crystal, space group, case, theory, remark, result, observed
Nb7Ni, "Im-3m, no. 229", in the V7Ni lattice, BEEF-vdW, -, maximum site-projected spin moment 0.000 μ_B; Poisson's ratio from the Hill-averaged bulk and shear moduli 0.361; longitudinal wave speed c_L in a polycrystal 7.418 km s⁻¹; polycrystalline transverse sound velocity 3.461 km s⁻¹; Θ_D (elastic) 492.8 K, -
VSn2S4Se2, Cm, spins alternating (001) planes, r2SCAN+D3(BJ), -, maximum site-projected spin moment 1.177 μ_B; total energy referenced to the ferromagnetically initialised calculation -1.10 meV per V atom, -
EuInSbBi, P6/mmm, -, PBE+U, -, maximum site-projected spin moment 6.740 μ_B, -
KPuCO5, P63/mmc, -, DFT (PBEsol), -, maximum site-projected spin moment 2.366 μ_B, -
Fe6Al2O, "Fm-3m, no. 225", parallel (FM) spin order, hybrid DFT (HSE06), -, maximum site-projected spin moment 2.992 μ_B, -
KLaFeCl6, "P312, no. 149", in the KYFeCl6 lattice, DFT (r2SCAN), -, maximum site-projected spin moment 3.604 μ_B, -
VPtS3Se, Pm, -, r2SCAN+rVV10, -, maximum site-projected spin moment 1.250 μ_B; median optical transition energy E_med 2.468 eV, -
MnRh2Ga, "Fm-3m, no. 225", UUDD spin arrangement, DFT (LDA), -, maximum site-projected spin moment 3.382 μ_B; energy relative to the ferromagnetically initialized state 45.22 meV per Mn atom, -
Y2MnZrS6, "R3, no. 146", "spin spiral, turn angle 120°", DFT (LDA), -, maximum site-projected spin moment 4.165 μ_B; energy relative to the ferromagnetically initialized state -24.66 meV per Mn atom, -
MgV5O12, "C2, no. 5", -2% uniaxial strain parallel to [100], hybrid DFT (HSE06), -, maximum site-projected spin moment 2.149 μ_B; total energy per atom referenced to zero strain 1.560 meV per atom; axial stress under uniaxial loading (tensile positive) -1.867 GPa, -
SrVF6, "R-3m, no. 166", magnetic ordering: ferromagnetic, B3LYP, -, maximum site-projected spin moment 0.944 μ_B, -
MnZnGa4O8, "F-43m, no. 216", +2% (111) biaxial strain, hybrid DFT (HSE06), -, maximum site-projected spin moment 4.536 μ_B, -
FeCuBi2O6, "R3, no. 146", -, DFT (PBEsol), not the ground state, maximum site-projected spin moment 2.132 μ_B, -
V2OH2F2, "C2/c, no. 15", -, hybrid DFT (HSE06), -, maximum site-projected spin moment 1.569 μ_B, -
LaMnGe, Pmmn, spins up-down-up-down, hybrid DFT (HSE06), -, maximum site-projected spin moment 3.903 μ_B, "LaMnGe (P4/nmm): ordered moment = 3.58 μB (for Mn, 2 K, neutron powder diffraction)"
barium cuprate, "P4/nmm, no. 129", -, hybrid DFT (HSE06), -, maximum site-projected spin moment 0.746 μ_B, -